Simulation summary

Calculations on half-Heusler CdLiSb (temperature: 300, grain: 50) with Boltzmann equation in r2SCAN yield a mean lattice thermal conductivity at 300 K by the Boltzmann equation in r2SCAN of 4.01 W/(m K) and a lattice thermal conductivity in r2SCAN at 300 K in grains of 50 nm of 1.9 W/(m K). As measured, CdLiSb (F-43m) has a thermal conductivity of 3.2 W/(m K) (polycrystal, 303 K, less the electrons' part, laser flash).